DFT results

(010)-oriented ordered CdTe0.25Se0.75 surface in Pmm2
functional: r2SCAN+rVV10
surface formation energy: 0.4 J m⁻²

Co6AlGe in Fm-3m, interstitial hydrogen (H_i)
functional: DFT-r2SCAN
binding energy of a single interstitial H atom: -0.33 eV
volume occupied by a single inserted H atom: 1.3 Å^3
net cell magnetic moment change ΔM for one added H atom: -0.30 μ_B

Tl2PbMo2O8 in R-3m
functional: DFT-HSE06
computed E_gap: 4.2 eV

(100)-oriented sulvanite-type copper vanadium telluride surface
functional: r2SCAN+rVV10
E_vac − E_CBM (semilocal DFT): 3.67 eV
semilocal ionisation potential IP = E_vac − EV: 4.40 eV

N-phase sodium niobium oxide
functional: G0W0 with spin-orbit coupling
computed E_gap: 4.6 eV
experiment: NaNbO3 (perovskite, Pbcm): band gap = 3.3 eV

alpha-GeSe in Pnma
functional: DFT-HSE06
computed E_gap: 1.4 eV
experiment: band gap = 1.2 eV (optical)

VRhAs in Pnma
functional: DFT-r2SCAN
computed E_gap: 0.1 eV

Sr2RhC2 in P-3m1
functional: DFT-r2SCAN
elastic shear modulus: 24 GPa
elastic modulus: 64 GPa

Ca32Ti7SnN32 in P1
functional: r2SCANh
net magnetic moment μ: 0.0 Bohr magnetons per atom

Sc4O in Cmce, (041) surface
functional: DFT-r2SCAN
molecular H2 adsorption energy (DFT, r2SCAN): -0.25 eV

Dy2S3 in Pnma
functional: DFT-r2SCAN
bulk modulus K: 87 GPa

Nb3S2 in I4/mmm
functional: r2SCAN+D4
net magnetic moment μ: 0.0 Bohr magnetons per atom

In2GeS in I-42d
functional: DFT-r2SCAN
bulk modulus K: 52 GPa

(310)-oriented Cr3Ir7 surface in C2/m
functional: DFT-r2SCAN
surface formation energy: 2.8 J m⁻²

ordered Cd0.5Zn0.5S in P-4m2, neutral sulfur vacancy (V_S), at the S-rich extreme
functional: DFT-HSE06
formation energy: 3.0 eV

(103)-oriented CuZn2GaSe4 surface in I-4
functional: DFT-r2SCAN
surface formation energy: 0.5 J m⁻²